Calculated properties

Formula	Space group	Case	experiment	Functional	Remark	Result
monoclinic GeZrO$_4$	P2$_1$/m	-1% [010] uniaxial strain	unstrained GeZrO4 (I41/a): volume 10.41 Å³/atom (diffraction)	PBE	-	cell volume per atom 11.9 Å^3/atom
tetragonal lead zirconium oxide (PbZrO$_3$)	P4mm	-	-	r2SCAN	-	calculated minimum direct energy gap 3.050 eV
WMoS2Se2	-	sheet, +1.5% biaxial strain in its plane	-	PBEsol	without LO-TO splitting	highest-frequency Γ mode without LO–TO splitting 404 cm⁻¹
orthorhombic GeTi$_3$O$_8$	Pmmm	-	-	revPBE	-	calculated energy gap 1.47 eV
Fe2CO	R-3m	-	-	r2SCAN	-	density of states within about 0.2 eV of the Fermi energy 0.846 states/eV per atom; ⟨v$_F$⟩ 1.832 10⁵ m/s; spin polarisation near the Fermi level -81.02 %; largest single-site spin moment (m$_{max}$) 2.121 μB
15R-zinc(II) sulfide	-	(0001) plane strained biaxially by -3%, remaining dimensions unchanged	unstrained ZnS (phase not stated): electron mass 0.28 m_e (at Γ)	PBE	-	average electron effective mass 0.18 m_e
Ru4AlGaO8	F-43m	-	-	PET-OMat-S (machine-learned potential)	-	cell volume per atom 11.0 Å^3/atom
Ag2AlInTe4	I-4	+0.8% biaxial strain in the (001) plane	-	r2SCAN	-	lattice constant a 6.493 Å; unit cell dimension c 12.33 Å; ρ$_{calc}$ 5.544 g/cm^3; average nearest-neighbor distance 2.703 Å; minimum distance from Al to its nearest neighbors 2.639 Å; largest Al–ligand distance in the first coordination shell 2.639 Å
monoclinic lanthanum yttrium oxide (LaYO$_3$)	C2/m	(001) biaxial strain, ε = -1%	-	r2SCAN	-	largest O–ligand distance in the first coordination shell 3.001 Å; strain along the (001) plane normal 0.516 %
orthorhombic CuAuCsCl$_3$	Ama2	-	-	PBE	doubtful	hole effective mass (harmonic mean over directions) 7.754 m_e
LiNbO3-type lithium tantalate	-	-1% [11$\bar{2}$0] uniaxial strain	-	PBEsol	doubtful	average electron effective mass 0.88 m_e
MAX-phase GaMo$_2$C	-	(0001) biaxial strain, ε = +1.2%	-	r2SCAN	-	cell volume per atom 13.4 Å^3/atom